Computed values

monoclinic ordered Sr$_{0.5}$Ca$_{0.5}$O$_{2}$(010) surface in C2/m, slab thickness = 4.7 Å by HSE06 → theoretical minimum vertical band gap 3.739 eV
tetragonal Sr$_{2}$GaNbO$_{6}$(100) surface in I4/m, slab thickness = 5.5 Å by N12 → ionization potential 4.76 eV
triclinic ordered AlTeBr$_{0.5}$I$_{0.5}$ in P1 by rev-vdW-DF2 → average volume per atom 35.5 A^3/atom
Ti4FeNi in P4/mmm, (101) surface, 11.3 Å film by OFR2 (remark: doubtful: it includes the strain energy of another functional's geometry) → E$_{surf}$ 2.45 J/m²
ScCrS3 in R-3 by LDA → maximum local spin moment 2.813 Bohr magnetons
monoclinic Ti$_{6}$CoNi$_{5}$ in C2/m by MACE-MPA-0 (machine-learned potential) → θ$_{D}$^el 334.6 K
Au in Fm-3m, Rh substituting for Au, 1 in 27 by r²SCAN+SOC (remark: doubtful) → ΔE$_{sub}$ 0.23 eV
trigonal ordered Mg$_{4}$Ta$_{1.5}$Nb$_{0.5}$O$_{9}$ in P3 by PBEsol → ΔE$_{mix}$ vs. P-3c1 Mg$_{4}$Ta$_{2}$O$_{9}$ and P-3c1 Mg$_{4}$Nb$_{2}$O$_{9}$ -0.148 meV atom⁻¹
tetragonal Au$_{5}$Zn$_{4}$Ge(110) surface in P4/mmm, slab thickness = 4.5 Å by PBEsol → E$_{surf}$ 0.75 J/m²
triclinic V$_{3}$GaO$_{8}$ in P1, O-site P (site 6 of 8), 1/24 substitution by rMS-RPBEl (remark: doubtful: the cells may differ in a second way, such as a distortion that only some of them made, so their differences needn't come from the stated change) → theoretical widest DOS gap near the Fermi level E$_{F}$ 0.370 eV, theoretical gap between the highest occupied and lowest unoccupied levels 0.370 eV
α-AgGaO2 in R-3m, H substituting for O, 1 in 14 by HSE06 → theoretical widest DOS gap near the Fermi level E$_{F}$ 2.268 eV, theoretical gap between the highest occupied and lowest unoccupied levels 0.000 eV; vs lab value: undoped AgGaO2 (R-3m): optical gap = 2.4 eV (powder, optical onset)
LaIrPtSi2 in P4/nmm, (100) surface, 4.2 Å film by r2SCAN → mean NN distance 2.502 angstrom, separation of the film's two opposite outermost atomic planes 2.362 angstrom, min. internuclear distance 2.352 angstrom